Simulation summary

* CaO2 (space group Cmcm), +1.5% (001) biaxial strain: HSE06 computed direct band gap 4.947 eV, E_strained − E_unstrained 2.364 meV atom⁻¹, mean in-plane stress (negative in compression) 2.026 GPa
* Ta2Nb2AsN3 (space group Pmm2), +1.6% biaxial strain in the (001) plane: r2SCAN computed direct band gap 0.361 eV
* zinc-blende InSb (space group F-43m), -1.2% uniaxial strain along [001]: HSE06 computed direct band gap 0.262 eV [experimental value: unstrained InSb (F-43m): band gap = 0.16 eV]
* sodalite-type Sr4Al6O12Te: HSE06 computed direct band gap 3.830 eV
* CsPbCO3F (space group P-6m2): HSE06 computed direct band gap 5.046 eV
* cubic Na3PSe4 (space group I-43m): mBJ computed direct band gap 2.140 eV
* BaTl2Te4 (space group P4/nbm): r2SCAN50 computed direct band gap 2.084 eV
* 2H-WTe2, -0.8% uniaxial strain parallel to [0001]: r2SCAN+rVV10 computed direct band gap 1.060 eV
* Ba2GaVO6 (space group Fm-3m): HSE06 computed direct band gap 2.901 eV
* BaZrN2 (space group P4/nmm): DD-r2SCANH computed direct band gap 2.254 eV [experimental value: smallest direct gap = 1.99 eV (298 K, diffuse reflectance)]
* AlHfTaO6 (space group P4_2nm), fixed ScHfTaO6 cell: DD-r2SCANH computed direct band gap 5.241 eV
* Ga4Te3Se3 (space group P1), under 6 GPa pressure: HISS computed direct band gap 2.186 eV
* Ga4AlP3As2 (space group R3m): HSE06 computed direct band gap 2.140 eV
* Al2BPAs2 (space group P3m1), +0.5% (0001) biaxial strain: HLE16 computed direct band gap 0.598 eV
* K2PtAs2 (space group Cmcm), fixed K2PtP2 cell: B1WC computed direct band gap 1.301 eV
* Ba2TcH7 (space group Cm), shear strain of +6.75% between the [001] and [010] directions: HSE06 computed direct band gap 2.864 eV, E_strained − E_unstrained 1.835 meV atom⁻¹, shear stress τ 0.603 GPa